SevenNet-l3i5 (machine-learned potential) run on Ba3ZrTi2O9 (P4mm), +1% biaxial strain in the (001) plane finished: volume = 14 Å³/atom
PET-MAD-S 1.6 (machine-learned potential) run on GaAlBN₃ (P3m1), at 1.5 GPa finished: volume = 9 Å³/atom
MEAM (force field) run on NiCu (Fdd2) finished: volume = 11 Å³/atom
PET-OMat-S (machine-learned potential) run on layered perovskite Sr₂RuO₄ (I4/mmm), +3% biaxial strain in the (100) plane finished: volume = 15 Å³/atom; vs measured: unstrained Sr2RuO4 (I4/mmm): volume = 13.60 Å³/atom (diffraction)
r²SCAN run on ordered Mg₀.₅Zn₀.₅Se₀.₂₅Te₀.₇₅ (Fmm2), -0.5% uniaxial strain along [100] finished: volume = 29 Å³/atom
PBE run on ScYO3 (P3m1) finished: volume = 13 Å³/atom
LDA run on In₅GaAs₆ (P-4m2), at 1 GPa finished: volume = 26 Å³/atom
PBEsol run on 2H-CuGaO₂ (P6₃/mmc) finished: volume = 11 Å³/atom; vs measured: CuGaO2 (R-3m): volume = 11.32 Å³/atom (diffraction)
r²SCAN run on InGaAlP3 (P63mc) finished: volume = 22 Å³/atom
Tersoff (force field) run on ordered Ge₀.₆₂₅Si₀.₃₇₅ (P3m1) finished: volume = 22 Å³/atom
SevenNet-l3i5 (machine-learned potential) run on Sc₂CoMoO₆ (C2/m) finished: volume = 12 Å³/atom
r²SCAN run on Pb₂SnTiO₆ (R3m) finished: volume = 13 Å³/atom
r²SCAN run on Ta₂Nb₄CN₂ (C2), +1% uniaxial strain along [001] finished: volume = 14 Å³/atom
r2SCAN+SOC run on rutile SnO2 (P42/mnm), -2% biaxial strain in the (110) plane finished: volume = 12 Å³/atom; vs measured: unstrained SnO2 (P42/mnm): volume = 11.91 Å³/atom (diffraction)
SevenNet-0 (machine-learned potential) run on delafossite CuScO2 (R-3m), at 6 GPa finished: volume = 12 Å³/atom; vs measured: CuScO2 (R-3m) at ambient pressure: volume = 12.75 Å³/atom (diffraction)
PBE run on Nb₂WCN₂ (Imm2) finished: volume = 11 Å³/atom
PET-OMAD-S (machine-learned potential) run on ordered In₀.₅Sc₀.₂₅Al₀.₂₅N (Pm), +2% biaxial strain in the (100) plane finished: volume = 14 Å³/atom
PBE run on CrVO₄ (Cmmm) finished: volume = 10 Å³/atom; vs measured: CrVO4 (Cmcm): volume = 11.38 Å³/atom (diffraction)
PBE run on ZrReCo (Amm2) finished: volume = 16 Å³/atom
PBEsol run on LuYN₂ (P4/mmm) finished: volume = 14 Å³/atom
PBE run on Pb₂AlNbO₆ (P4/mmm), -1% biaxial strain in the (100) plane finished: volume = 12 Å³/atom
LDA run on ordered W₀.₅Mo₀.₅ (Cmmm) finished: volume = 15 Å³/atom
MACE-MPA-0 (machine-learned potential) run on Cd4HgTe5 (Imm2) finished: volume = 37 Å³/atom
PBEsol run on LuPdIn (P-62m), +2% biaxial strain in the (0001) plane finished: volume = 21 Å³/atom